DFT results

## Sc2OsSn [P4/mmm]
r²SCAN results
bulk modulus: 96 GPa

## Zr7Pd16Ga8Po [Fm-3m]
GGA-PBEsol results
bulk modulus: 155 GPa

## NaGeTaO5 [C2/c]
HSE results
net moment: 0.0 μB/atom

## Zr2WSi2(001) surface [#127], slab: large
the study of adsorption in BEEF-vdW (on RPBE's structures) results
spread of the adsorption energy of H over BEEF-vdW's ensemble: 0.10 eV

## BaSr3Ti4O12 [I4mm], interstitial H
derived from the study of a defect (r2SCAN, against HSE06's band edges), and from the study of self-trapping (r2SCAN, with the carrier's self-interaction removed) results
cost of replacing a hole by a proton: -1.02 eV

## ScCoB2 [Pnma]
r²SCAN results
net moment: 0.0 μB/atom

## isoferroplatinum (FePt3)
r²SCAN results
largest atomic moment: 3.61 μB
magnetisation: 0.00 T
size of the spin polarisation at Fermi level: 0.00 %
lead of parallel spins over the best other order: -36 meV per magnetic atom
measured: ordered moment = 3.3 μB (Cu3Au type, for Fe, atomically ordered, neutron diffraction); FePt3 (disordered fcc, Fm-3m): saturation moment per atom = 1 μB (disordered by cold working, low temperature)

## Ni3Ir(010) surface [#62]
RPBE results
adsorption energy of H by RPBE: -0.48 eV
adsorption energy of S by RPBE: -1.85 eV
adsorption energy of H less that of S by RPBE: 1.37 eV

## NbP [I41md]
r2SCAN+rVV10 results
calculated band gap: 0.0 eV
measured: band gap = 0 eV (non-centrosymmetric tetragonal, metallic, no gap)

## ScTeSe4(100) surface [#12]
r2SCAN+rVV10 results
surface energy: 0.2 J/m2

## Mn2Al2Ge(100) surface [#12]
r²SCAN results
surface energy: 1.4 J/m2

## KIn2Ga2 [#139]
r2SCAN+rVV10 results
elongation of the equilibrium shape: 1.18
flatness of the equilibrium shape: 1
share of the equilibrium shape on its main form of face: 37 %
mean surface energy of the equilibrium shape: 0.70 J/m²
formation energy of a 5 nm particle: -0.085 eV per atom
sphericity of the equilibrium shape: 0.96

## Ho2SnI2 [R-3m]
r2SCAN+rVV10 results
barrier to sliding: 1.36 meV/Å²
barrier to sliding, at the harder gap if there are two: 1.36 meV/Å²

## Ruddlesden-Popper Sr2HfO4 [I4/mmm], no spin
r2SCAN+rVV10 results
volume: 15 Å³/atom

## half-Heusler LiMgBi
the study of doping limits (r2SCAN, against HSE06's band edges) results
n-type doping limit below the conduction-band bottom: -0.10 eV
p-type doping limit above the valence-band top: 0.06 eV

## Y3Rh2Au3(10-10) surface [#189]
r²SCAN results
surface energy: 1.3 J/m2